When RhPt2Zn (space group I-4m2) is calculated with WC, the density of states within about 0.2 eV of the Fermi level is 1.251 states/eV per atom and the mean Fermi velocity is 2.102 10⁵ m/s.
When tetragonal Mg₃SnTe₄ (space group #121) is calculated with PBEsol, the elastic constant C11 is 39.61 GPa, the elastic constant C12 is 30.43 GPa, the elastic constant C13 is 30.24 GPa, the elastic constant C33 is 38.88 GPa and the elastic constant C44 is -2.64 GPa.
Experimentally, LiTaO3 (R3c) has a volume of 10.56 Å³/atom (diffraction). We ran optPBE-vdW on ferroelectric LiTaO₃ (space group #161) and found that its volume is 10.8 Å³/atom.
We ran PBEsol on orthorhombic NbVN₂ (space group #25) (1/1 superlattice) and found that its bulk modulus is 339 GPa.
When tetragonal BaMgAsCl (space group #129) is calculated with vdW-DF-cx, the volume is 26.8 Å³/atom.
When orthorhombic Ir₂CuPtAl₄ (space group #21) is calculated with r2SCAN+SOC, the density of states within about 0.4 eV of the Fermi level is 0.305 states/eV per atom and the energy of mixing from IrCuAl2 and IrPtAl2 in the Cmme structure is -28.58 meV/atom.
When monoclinic CaLaPt₄ (space group #12) is calculated with HISS, the theoretical band gap is 0.00 eV.
When cubic ScAuGe (space group #216) (+1.6% strain along [111], no Poisson relaxation) is calculated with PBEsol, the theoretical band gap is 0.24 eV.
We ran SCAN on rhombohedral Sc₂PN (space group #166) and found that its formation energy is -1.76 eV/atom.
We ran r2SCAN on monoclinic PdPt₅Ag₂ (space group #10) and found that its density of states within about 0.4 eV of the Fermi level is 1.089 states/eV per atom, its highest zone-centre vibration of the computed cell is 214.7 cm⁻¹ and its energy of mixing from Pt3Ag and Pd3Ag in the R-3m structure is -16.26 meV/atom.
When InB3N4 (space group P-4m2) is calculated with PBEsol (remark: without LO-TO splitting), the highest zone-center phonon is 1080 cm-1.
When hexagonal HfPdZn₄ (space group #191) is calculated with MACE-MPA-0 (machine-learned potential), the lowest optical phonon at the zone centre (negative if imaginary) is 65.12 cm⁻¹.